Within HSE06, Cu3TaS4 (space group I-42m) is found to have a calculated electronic band gap of 1.54 eV. In the lab, Cu3TaS4 (sulvanite, P-43m) shows a band gap of 2.75 eV. ZnInGaSe4 (space group I-4) was studied in HSE06, where its calculated electronic band gap equals 2.17 eV. Within r²SCAN+rVV10, MgZrO3 (space group R-3) is found to have a calculated electronic band gap of 5.08 eV. Pt29Sb3 (space group Pm-3m) (no spin) was studied in r2SCAN, where its calculated electronic band gap equals 0.00 eV. Within DD-RSH-CAM with spin-orbit coupling, As2Te2S (space group R-3m) is found to have a calculated electronic band gap of 0.69 eV. CaRu2Ge2 (space group I4/mmm) was studied in r2SCAN, where its calculated electronic band gap equals 0.00 eV. Within HSE06+D3, Cu2ZnSiTeSe3 (space group P1) is found to have a calculated electronic band gap of 1.97 eV. Within GW (G₀W₀@r²SCAN), SrZn2As2 (space group P-3m1) (start: r²SCAN) is found to have a calculated electronic band gap of 1.25 eV. Sr2PH (space group R-3m) was studied in r²SCAN+rVV10, where its calculated electronic band gap equals 1.66 eV. Within HSE06, La7Ta3W4O30 (space group P-1) is found to have a calculated electronic band gap of 5.01 eV. Within r2SCAN, Ti2VMo2 (space group I4/mmm) is found to have a calculated electronic band gap of 0.00 eV. Within DD-r²SCANH with spin-orbit coupling, La2GeS5 (space group P21/c) is found to have a calculated electronic band gap of 3.31 eV. AlGeSe (space group R-3m) was studied in evGW0, where its calculated electronic band gap equals 1.76 eV. Within r²SCAN+rVV10, CdGaSbSe (space group R3m) is found to have a calculated electronic band gap of 0.61 eV. VO(AsO4) (space group P21/c) was studied in DD-r²SCANH with spin-orbit coupling, where its calculated electronic band gap equals 4.90 eV. Within HSE06, Ca2Ge7O16 (space group P-4b2) is found to have a calculated electronic band gap of 5.08 eV. Measurements on it find an optical gap of 5.5 eV (powder, diffuse reflectance). Within r2SCAN, Y5Si3 (space group P63/mcm) is found to have a calculated electronic band gap of 0.00 eV. Experimentally, Y5Si3 (P63/mcm) has a band gap of 0 eV (a metal, no gap). Ba2NdTaO6 (space group Fm-3m) was studied in DD-r²SCANH (remark: 4f levels left out), where its calculated electronic band gap equals 5.82 eV. Sc2ZnN (space group Cmcm) was studied in HSE06, where its calculated electronic band gap equals 0.00 eV. Within PBEsol, Y2Ni2In (space group Cmmm) is found to have a calculated electronic band gap of 0.00 eV. Within r2SCAN, HfPdCu (space group I4mm) is found to have a calculated electronic band gap of 0.00 eV. AgCdAlTe3 (space group Cm) was studied in HSE06+D3, where its calculated electronic band gap equals 1.45 eV. MgZnTe2 (space group P-4m2) was studied in HSE06, where its calculated electronic band gap equals 2.55 eV. chalcopyrite AgAlS2 was studied in an optimally tuned hybrid with spin-orbit coupling, where its calculated electronic band gap equals 3.84 eV. Measurements on it find a band gap of 3.13 eV (single crystal, room-temperature gap).